Simulation summary

Crystal; Symmetry; Case; Method; Remark; Highest-frequency Γ mode without LO–TO splitting [cm^-1]; expt.
zinc lanthanum silicide Zn2LaSi2; P4/mmm; -; WC; without LO-TO splitting; 442; -
cubic RbMgCl3; -; -; PET-OMAD-S+D3(BJ) (machine-learned potential); without LO-TO splitting; 309; -
cadmium scandium oxide Cd2Sc2O5; R3m; -; DFT-r2SCAN; without LO-TO splitting; 597; -
Sr2Au4ZnAgAl4; C2/m; -; DFT-PBEsol; without LO-TO splitting; 303; -
rubidium potassium chloride RbK2Cl3; P-3m1; -; DFT-r2SCAN; without LO-TO splitting; 182; -
barium lead tungsten oxide BaPbW2O8; I-4m2; -; DFT-HSE06; without LO-TO splitting; 985; -
ZnGa2SiAs4; I-42m; -; DFT-r2SCAN; without LO-TO splitting; 385; -
ordered AlAs0.4Sb0.6; R-3m; -3% (11-20) biaxial strain; DFT-r2SCAN; without LO-TO splitting; 301; -
Al6SbAs5; Cm; -; PET-MAD-S 1.6 (machine-learned potential); without LO-TO splitting; 409; -
BaAu2HfSe3S; P1; -; MACE-MPA-0 (machine-learned potential); "doubtful: it relaxed to a cell whose proportions differ from the given one's by over 8%; without LO-TO splitting"; 319; -
calcium bismuth bromide Ca2BiBr; R-3m; -1% strain applied along the [0001] axis; DFT-HSE06; without LO-TO splitting; 199; -
ZnNbF6; P312; -; DFT-PBEsol; without LO-TO splitting; 595; -
barium vanadium zinc fluoride BaVZnF6; P312; -; DFT-PBEsol; without LO-TO splitting; 427; -
Sr2Mg2HfScPt4; C222; -; PET-OMat-S (machine-learned potential); without LO-TO splitting; 300; -
Ni7Ag; Fm-3m; -; MACE-MPA-0 (machine-learned potential); without LO-TO splitting; 290; -
ordered In0.75Al0.25Sb0.5As0.5; R3m; +2.4% (0001) biaxial strain; DFT-r2SCAN; without LO-TO splitting; 344; -
Al4AsO3; I4/mmm; -; HISS; without LO-TO splitting; 797; -
Hf2MoSiC4; P3m1; +2.25% strain applied along the [1-100] axis; DFT-r2SCAN; without LO-TO splitting; 778; -
cubic ZrC; -; +1.5% (110) biaxial strain; PET-OMAD-S (machine-learned potential); without LO-TO splitting; 424; unstrained ZrC (Fm-3m): zone-centre TO phonon 13 THz (zone-centre optical mode, TO and LO not distinguished)
AuBe5-type ZrNi5; -; -; DFT-PBEsol; without LO-TO splitting; 415; -
RuCu2Ag intermetallic; F-43m; -; DFT-r2SCAN; without LO-TO splitting; 207; -
lead chloride PbCl2; P2_1/m; -; AM05; without LO-TO splitting; 190; -
rhodium scandium bromide RhScBr6; C2; constrained to the RhAlBr6 lattice; r²SCAN+D3(BJ); without LO-TO splitting; 282; -
ordered In0.5Al0.5As0.75P0.25; R3m; -; PET-MAD-S 1.6 (machine-learned potential); without LO-TO splitting; 376; -
scandium lead hafnium oxide Sc2PbHfO6; R3; constrained to the Sc2PbTiO6 lattice; DFT-PBEsol; without LO-TO splitting; 710; -
Ba2Zn2Al intermetallic; Immm; constrained to the Sr2Zn2Al lattice; DFT-r2SCAN; without LO-TO splitting; 283; -
potassium cadmium hydride K3CdH5; I4/mcm; -; DFT-r2SCAN; without LO-TO splitting; 1472; -
indium selenide InSe; C2/m; -; HSE06+D3; without LO-TO splitting; 228; InSe (gamma (layered), R3m): highest zone-centre phonon 227 cm⁻¹ (Raman)
LaZnPN; R3m; -; MACE-MPA-0 (machine-learned potential); "doubtful: it relaxed to a cell whose proportions differ from the given one's by over 8%; without LO-TO splitting"; 486; -
Mg3IrAu2 intermetallic; P4/mmm; -; vdW-DF-cx; without LO-TO splitting; 329; -
WPdPt; Cmcm; -; PET-OMat-S (machine-learned potential); without LO-TO splitting; 229; -
Cu4SnBi; F-43m; -; DFT-r2SCAN; without LO-TO splitting; 229; -